DFT results

HAlO2 (Cmc21) / PBE+D3(BJ) (remark: without LO-TO splitting) / top optical phonon 3073 cm-1; vs lab value: highest zone-centre phonon 3290 cm⁻¹ (boehmite, orthorhombic, powder, 300 K, FTIR)
MnFe4Pd2Ni3 (P4mm), +1.5% uniaxial strain along [100] / PET-OMat-S (machine-learned potential) / volume 12.5 Å³/atom
ScCd4 (I4/m), -2% uniaxial strain along [001] / PBEsol / lattice constant a 6.760 Å / lattice constant c 4.468 Å / density 8.046 g/cm³ / mean distance to the nearest neighbour 2.954 Å / shortest distance from Sc to its first shell of neighbours 3.062 Å / longest distance from Sc to its first shell of neighbours 3.143 Å
cubic Fe$_{3}$In (Pm$\bar{3}$m, No. 221) / rSCAN / net moment 1.91 μB/atom